DFT results

r2SCAN meta-GGA run on defect chalcopyrite Hg2SnSe4 (I-4) finished: r2SCAN Boltzmann-transport lattice thermal conductivity κ_l along the best-conducting direction at 300 K = 1.02 W/m·K
r²SCAN+rVV10 run on GeTe2 (I-42d) finished: r2SCAN Boltzmann-transport lattice thermal conductivity κ_l along the best-conducting direction at 300 K = 1.77 W/m·K
r2SCAN meta-GGA run on ZnInAsS (R3m) finished: r2SCAN Boltzmann-transport lattice thermal conductivity κ_l along the best-conducting direction at 300 K = 7.63 W/m·K
r2SCAN meta-GGA run on rock-salt BaTe (Fm-3m) finished: r2SCAN Boltzmann-transport lattice thermal conductivity κ_l along the best-conducting direction at 300 K = 8.36 W/m·K
r2SCAN meta-GGA run on BiO(PO4) (P2_12_12_1) finished: r2SCAN Boltzmann-transport lattice thermal conductivity κ_l along the best-conducting direction at 300 K = 4.88 W/m·K
r²SCAN+rVV10 run on Ba4SiAs4 (P-43n) finished: r2SCAN Boltzmann-transport lattice thermal conductivity κ_l along the best-conducting direction at 300 K = 1.44 W/m·K
r²SCAN+rVV10 run on InGeTe3 (R-3), temperature: 300 finished: r2SCAN Boltzmann-transport lattice thermal conductivity κ_l along the best-conducting direction at 300 K = 2.23 W/m·K, direction-averaged phonon thermal conductivity of the isotopically pure crystal at 300 K from the Boltzmann transport equation with r2SCAN = 1.74 W/m·K, relative weight of four-phonon processes in the scattering of heat-conducting phonons at 300 K (r2SCAN Boltzmann transport) = 6.5 %, r2SCAN BTE mean free path Λ_50 at 50% thermal conductivity accumulation at 300 K = 35.9 nm, lattice contribution to the thermal conductivity along a at 300 K (Boltzmann transport, r2SCAN functional) = 2.23 W/m·K, κ_L along b at 300 K (r2SCAN, phonon BTE) = 2.23 W/m·K [measured: thermal conductivity = 1.083 W/(m K) (polycrystal, 300 K, less the electrons' part, total conductivity less the Wiedemann-Franz electronic part)]
r2SCAN meta-GGA run on wurtzite MgSe finished: r2SCAN Boltzmann-transport lattice thermal conductivity κ_l along the best-conducting direction at 300 K = 27.47 W/m·K
r²SCAN+rVV10 run on ZnAs2 (I4_122) finished: r2SCAN Boltzmann-transport lattice thermal conductivity κ_l along the best-conducting direction at 300 K = 6.78 W/m·K
r2SCAN meta-GGA run on BiInTe (Pnma) finished: r2SCAN Boltzmann-transport lattice thermal conductivity κ_l along the best-conducting direction at 300 K = 4.40 W/m·K, lattice thermal conductivity enhancement on isotopic purification at 300 K (r2SCAN) = 0.57 %
r2SCAN meta-GGA run on Cu2GeO3 (Cmc2_1) finished: r2SCAN Boltzmann-transport lattice thermal conductivity κ_l along the best-conducting direction at 300 K = 2.75 W/m·K
r2SCAN meta-GGA run on BaPdS2 (Cmcm) finished: r2SCAN Boltzmann-transport lattice thermal conductivity κ_l along the best-conducting direction at 300 K = 2.32 W/m·K, lattice thermal conductivity enhancement on isotopic purification at 300 K (r2SCAN) = 1.0 %
r²SCAN+rVV10 run on CaI2 (P-3m1) finished: r2SCAN Boltzmann-transport lattice thermal conductivity κ_l along the best-conducting direction at 300 K = 3.04 W/m·K
r2SCAN meta-GGA run on CdGe2O5 (P-1) finished: r2SCAN Boltzmann-transport lattice thermal conductivity κ_l along the best-conducting direction at 300 K = 4.87 W/m·K
r2SCAN meta-GGA run on FeB2 (Pnma), temperature: 300, grain: 100 finished: r2SCAN Boltzmann-transport lattice thermal conductivity κ_l along the best-conducting direction at 300 K = 56.98 W/m·K, direction-averaged phonon thermal conductivity of the isotopically pure crystal at 300 K from the Boltzmann transport equation with r2SCAN = 55.84 W/m·K, relative weight of four-phonon processes in the scattering of heat-conducting phonons at 300 K (r2SCAN Boltzmann transport) = 2.3 %, r2SCAN BTE mean free path Λ_50 at 50% thermal conductivity accumulation at 300 K = 79.9 nm, lattice contribution to the thermal conductivity along a at 300 K (Boltzmann transport, r2SCAN functional) = 50.56 W/m·K, κ_L along b at 300 K (r2SCAN, phonon BTE) = 56.98 W/m·K
r²SCAN+rVV10 run on CaZn2Te3 (Cc) finished: r2SCAN Boltzmann-transport lattice thermal conductivity κ_l along the best-conducting direction at 300 K = 0.90 W/m·K